Simulation summary

tetragonal CeCu2BiO2Se2 in P4mm by MGGAC → density of states N(E) averaged over approximately EF ± 0.2 eV 0.694 states/eV per atom, spin polarization near the Fermi level 97.61 %, maximum spin magnetic moment on a single atom 0.993 μB
Cr8Ni in I4/mmm by MACE-MPA-0 (machine-learned potential) (remark: without LO-TO splitting) → highest optical phonon frequency at Γ 285 cm⁻¹
cubic Cs2RbInF6 in Fm-3m by PET-MAD-S 1.6 (machine-learned potential) → mean atomic volume 21 Å³ per atom
Ruddlesden–Popper Sr3Ti2O7, under biaxial strain of -1.5% in the (110) plane by rigid-ion Morse (force field) → mean atomic volume 13 Å³ per atom; vs measured: unstrained Sr3Ti2O7 (I4/mmm): volume 12.92 Å³/atom (diffraction)